Computed values

CaSc2ZrO6 (P21/c, No. 14) by PBEsol → avg. NN distance at the Ca site (4 neighbors) 2.195 Å
Zr2TiPtSi4 (Pm, No. 6) by PBEsol (remark: doubtful: the average over energy may be far from the value at the Fermi level itself, and can even change the other way) → density of states N(E) averaged over approximately E_F ± 0.2 eV 0.508 states/eV per atom
ordered Cd0.5Hg0.5S0.5Te0.5 (P3m1, No. 156), -1% equibiaxial strain in (0001) by PW91 → min. optical phonon freq. at Γ (imag. as negative) 21.91 cm^-1
AlBN2 (P3m1, No. 156) by LAK → calculated smallest valence-to-conduction band gap at the same k-point 3.530 eV
μ-Nb7Co6, uniaxial strain ε = +0.5% along [0001] by PBEsol → a 4.905 Å, c-axis lattice parameter 25.87 Å, ρ 9.277 g/cm^3, average nearest-neighbour interatomic distance 2.519 Å, minimum first-shell distance around Nb 2.494 Å, longest center-to-vertex distance in the Nb coordination polyhedron 3.119 Å
ordered Sc0.5In0.5N (C2/m, No. 12), applied [001]–[010] shear of +2.25% by LDA → calculated energy band gap 1.38 eV
Ba2ZrPbO6 (P4/mmm, No. 123) by r²SCAN → ρ 7.273 g/cm^3, average nearest-neighbour interatomic distance 2.282 Å, a 4.250 Å, c-axis lattice parameter 8.460 Å, avg. NN distance at the Zr site (6 neighbors) 2.107 Å
ordered GaP0.5As0.25Sb0.25 (Amm2, No. 38) by r²SCAN (remark: without LO-TO splitting) → ω_max(Γ) 348 cm^-1
VWTaC3 (P3m1, No. 156) by PET-OMAD-S (machine-learned potential) → min. optical phonon freq. at Γ (imag. as negative) 85.23 cm^-1
ordered Cd0.8Hg0.2Se (P3m1, No. 156), P3m1 chemical order, 10% hetero-pairs by Stillinger-Weber (force field) → average volume per atom 27.8 Å³/atom
tungstenite (WS2) (P63/mmc, No. 194), at 0.5 GPa by GFN1-xTB (tight binding) → average volume per atom 16.9 Å³/atom; vs experimental value: WS2 (P63/mmc) at ambient pressure: volume = 17.68 Å³/atom (diffraction)
PtNi3 (Cmmm, No. 65) by PBEsol → density of states N(E) averaged over approximately E_F ± 0.2 eV 1.602 states/eV per atom, electron spin polarization in an energy window around E_F -67.58 %, largest on-site spin moment 0.753 Bohr magnetons
YGaS2H2 (Pmm2, No. 25), keeping the YGaSe2H2 lattice by PBE → density of states N(E) averaged over approximately E_F ± 0.2 eV 0.422 states/eV per atom
BiNiO3 (P4mm), at 6 GPa by LDA → average volume per atom 10.5 Å³/atom
MnSeO4 (Cmcm, No. 63) by r2SCAN+rVV10 → largest on-site spin moment 4.524 Bohr magnetons; vs experimental value: ordered moment = 4.76 μB (α, NiSO4 type, for Mn, 5 K, neutron diffraction)
ScHfMo2Ga2 (Amm2), +3% uniaxial strain along [010], other dimensions held by PET-OMAD-S (machine-learned potential) → energy difference ΔE with respect to the unstrained lattice 9.646 meV per atom, axial stress under uniaxial loading (tensile positive) 5.849 GPa
CaRu2HfO6 (R32, No. 155) by PBEsol (remark: doubtful: it includes the strain energy of another functional's geometry) → enthalpy of formation -1.91 eV per atom
fcc Ir (Fm-3m, No. 225) by PBE+SOC → density of states N(E) averaged over approximately E_F ± 0.2 eV 0.981 states/eV per atom, average v_F 6.880 10⁵ m/s
cubic double perovskite Cs2NaBiI6, +1.5% equibiaxial strain in (111) by PET-MAD-S 1.6 (machine-learned potential) → energy difference ΔE with respect to the unstrained lattice 1.480 meV per atom, avg. in-plane stress (+ = tension) 0.320 GPa
zinc-blende InAs (F-43m, No. 216), +3% equibiaxial strain in (110) by r2SCAN+D4 → average volume per atom 29.4 Å³/atom; vs experimental value: unstrained InAs (F-43m): volume = 27.79 Å³/atom (diffraction)
TaSSe, isolated sheet by PBEsol → average nearest-neighbour interatomic distance 2.500 Å, height difference Δz between the highest and lowest atoms 3.181 Å, a 3.387 Å, avg. NN distance at the Ta site (6 neighbors) 2.522 Å
Pb2Si2CGe3 (Cmm2) by PBEsol → density of states N(E) averaged over approximately E_F ± 0.4 eV 0.098 states/eV per atom
ordered Ge0.125Si0.875 (Amm2, No. 38), at 4.5 GPa by PBE → calculated energy band gap 0.41 eV
Ta3VS10 (P4mm, No. 99) by PBE → average volume per atom 33.5 Å³/atom